Calculated properties

VIr3 in Pm-3m by WC → DOS within ~0.2 eV of EF 0.563 states/eV per atom, ⟨vF⟩ 4.717 10⁵ m/s
tetragonal USb₂ (uranium diantimonide) in P4/nmm, no. 129, under uniaxial strain of +0.5% in the [110] direction by PET-OMat-S (machine-learned potential) → atomic volume 27.1 Å³ per atom; vs expt.: unstrained USb2 (P4/nmm): volume 26.59 Å³/atom (diffraction)